- InSe [P-1, No. 2]: DFT-LDA volume per atom 24.7 A^3/atom
- KBeBr₃ [Cmc2₁, No. 36]: GW (G0W0 from HSE06) theoretical bandgap 7.14 eV
- Ga5PAs4 [Imm2]: GGA-PBEsol (remark: doubtful) average electronic part of the relative permittivity 13.21, zero-frequency electronic refractive index (directional average) 3.635
- PtAg₃ [Pm-3m, No. 221]: SCAN (remark: doubtful) average DOS within approximately ±0.2 eV of the Fermi level 0.264 states/eV per atom
- CaLa2Te3 [P-3m1], +1.8% shear strain between [0001] and [1-100]: PET-OMat-S (machine-learned potential) lowest zone-center optical phonon frequency (negative if imaginary) 66.71 1/cm
- Mg₂SnZn₂Te₅ [Imm2, No. 44], using the Cd₂SnZn₂Te₅ cell parameters: GGA-PBEsol lowest zone-center optical phonon frequency (negative if imaginary) 23.39 1/cm, average electronic part of the relative permittivity 8.383, zero-frequency electronic refractive index (directional average) 2.895
- Gd2BiO2 [I4/mmm]: SCAN+rVV10 average DOS within approximately ±0.2 eV of the Fermi level 0.120 states/eV per atom, spin polarisation of the electronic states near the Fermi level -2.55 %, maximum local spin moment 6.840 Bohr magnetons
- Al₄SbAsBi₂ [I-4, No. 82]: MACE-MPA-0 (machine-learned potential) lowest zone-center optical phonon frequency (negative if imaginary) 60.80 1/cm
- LaVO₄ [I4₁/a, No. 88], initial symmetry C2/c: GGA-PBEsol Voigt–Reuss–Hill shear modulus 47.25 GPa, Young's modulus E in the Hill approximation 127.1 GPa, relative total energy (I41/amd phase taken as zero) 25.45 meV/atom, Hill-averaged Poisson ratio 0.344, longitudinal sound velocity v_l (polycrystalline) 6.114 km/s
- Ba₃Hf₂O₇ [I4/mmm, No. 139], (100) plane strained biaxially by +1.5%, remaining dimensions unchanged: B3PW91 theoretical smallest direct gap 5.556 eV
- AlB₄N₅ [I-4, No. 82], under 4 GPa: HSE theoretical bandgap 5.40 eV
- fergusonite LuNbO₄, ε_biax = +2% in the (001) plane: LAK theoretical bandgap 4.41 eV
- NiAs-type BaO [P63/mmc], +1% biaxial strain in the (10-10) plane: rigid-ion Morse (force field) (remark: without LO-TO splitting) maximum zone-center phonon frequency (no LO-TO splitting) 455 1/cm [experimental value: unstrained BaO (Fm-3m): highest zone-centre phonon = 146 cm⁻¹ (infrared TO mode)]
- MgCdZnMoO₆ [R3, No. 146]: r²SCAN heat of formation -2.00 eV per atom
- NbMo₅ [P2/m, No. 10]: HSE average DOS within approximately ±0.4 eV of the Fermi level 0.419 states/eV per atom
- TaFeAuAl [F-43m, No. 216]: r²SCAN (remark: not the ground state) heat of formation -0.07 eV per atom
- Cd2Pb2SeTe3 [R3m]: HSE electron effective mass m* 0.61 m₀
- AlBN₂ [Pc, No. 7], uniaxially strained by +1.5% along [001], zero transverse strain: GW (G0W0 from HSE06) theoretical smallest direct gap 4.920 eV
- B19 MoPt: MEAM (force field) (remark: without LO-TO splitting) maximum zone-center phonon frequency (no LO-TO splitting) 338 1/cm
- BaCaAg₂AsP [C2/m, No. 12]: optB88-vdW (remark: doubtful: it includes the strain energy of another functional's geometry) formation energy referenced to the P-3m1 phases of BaCaAg₂As₂ and BaCaAg₂P₂ 1.943 meV/atom
- La2RuP [Amm2]: r²SCAN dimensionless electron–phonon coupling λ_el-ph 0.977, conduction-electron mean free path at room temperature 1.901 nm
- delta-Al₃Ni₂, -3% [11-20] uniaxial strain: HISS (remark: without LO-TO splitting) maximum zone-center phonon frequency (no LO-TO splitting) 400 1/cm
- Y2GeS [R-3m]: PET-OMAD-S (machine-learned potential) lowest zone-center optical phonon frequency (negative if imaginary) 137.3 1/cm
- Sn2GeSi [Fmm2], -1% biaxial strain in the (100) plane: GFN1-xTB (tight binding) (remark: doubtful: it relaxed to a cell whose proportions differ from the given one's by over 8%) volume per atom 28.0 A^3/atom